## TbBiSe3 [Pnma]
HSE06 hybrid DFT results
remark: 4f levels left out
theoretical least direct gap: 1.99 eV

## eitelite Na2Mg(CO3)2
HSE06 hybrid DFT results
theoretical least direct gap: 6.73 eV

## EuPd3B [Pm-3m], (111) surface
r²SCAN+rVV10 results
surface energy: 1.20 J/m²

## Ba16Zr7WO32 [P4/mmm]
r²SCAN0 results
remark: the magnetic order is undecided
magnetic moment: 0.04 μB per atom

## PbCu32Hg15O64 [I-4]
r²SCAN+U results
remark: the magnetic order is undecided
largest atomic moment: 0.07 μB
magnetisation: 0.01 T
size of the spin polarisation at Fermi level: 12 %

## hexagonal InGaO3 [P63/mmc]
HSE06 hybrid DFT results
theoretical least direct gap: 3.58 eV
theoretical band gap with spin-orbit coupling: 3.34 eV
expt.: InGaO3 (β-Ga2O3 type, C2/m): band gap 3.3 eV (approximate)

## CaAlTaO5 [C2/c]
r2SCAN meta-GGA results
theoretical band gap: 4.49 eV

## zircon-type YVO4, pH: 7
a Pourbaix diagram (r²SCAN, with tabulated energies of ions and oxides) results
driving force to decompose in water at pH 7 and 1.23 V: 0.00 eV per atom
share of its atoms other than O and H that dissolve or leave as gas at pH 7 and 1.23 V: 0.00 %
volume of the solids with oxygen that it turns into at pH 7 and 1.23 V, over its own: 0.0

## Zr2Pt(111) slab [I4/mcm]
r2SCAN meta-GGA results
work function: 3.79 eV

## Zr3Si [P42/n]
r2SCAN meta-GGA results
remark: −1.43 eV on another face
adsorption energy of H by r2SCAN: -1.16 eV

## Cd2SnGeAs4 [I-4]
r²SCAN+rVV10 results
shear modulus: 28 GPa
Young's modulus: 72 GPa

## MgZn2Te3 [Cc], Cl_i
r²SCAN+rVV10, against HSE06's band edges results
defect's donor level, below the conduction-band bottom: 1.88 eV
defect's acceptor level, above the valence-band top: 0.71 eV
defect's deepest level, from the nearer band edge: 0.71 eV

## V3MoO6 [C2]
HSE06 hybrid DFT results
theoretical band gap: 1.97 eV

## tapiolite FeTa2O6
r2SCAN meta-GGA results
remark: the magnetic order is undecided
magnetic moment: 0.44 μB per atom

## Li2CuZn2(0001) slab [R-3m]
r2SCAN meta-GGA results
work function: 2.58 eV

## ordered Ti3Sn0.75Si0.25O8 [C2]
r²SCANh results
magnetic moment: 0.00 μB per atom

## MnP-type PdSi [Pnma], isolated V solute atom
r2SCAN meta-GGA results
heat of solution of V on Pd's site: -0.46 eV
heat of solution of V on Pd's site at saturation: 0.94 eV
change of volume by one atom of V on Pd's site: -1.6 Å³
binding energy of V on Pd's site with a vacancy: -0.39 eV

## CdBeSe2 [I-42d]
r2SCAN meta-GGA results
formation energy: -0.82 eV per atom

## SrMg2N2 [P-3m1]
TASK results
theoretical excess of the least direct gap over the band gap in TASK: 0.30 eV

## FeCuGa(102) slab [P4/nmm]
r2SCAN meta-GGA results
work function: 4.40 eV

## Mn7ZnN2 [P4/mmm]
optB86b-vdW results
formation energy: -0.29 eV per atom

## TlZn3GaO6 [R3m]
HSE06 hybrid DFT results
theoretical band gap: 2.03 eV

## Cu3Ga3Te4Se2 [C2]
HSE06 hybrid DFT results
theoretical least direct gap: 1.26 eV
theoretical band gap with spin-orbit coupling: 1.06 eV

## NiRhAl [P-3m1]
r2SCAN meta-GGA results
largest atomic moment: 0.81 μB
magnetisation: 0.00 T
size of the spin polarisation at Fermi level: 0.00 %
lead of parallel spins over the best other order: -28 meV per magnetic atom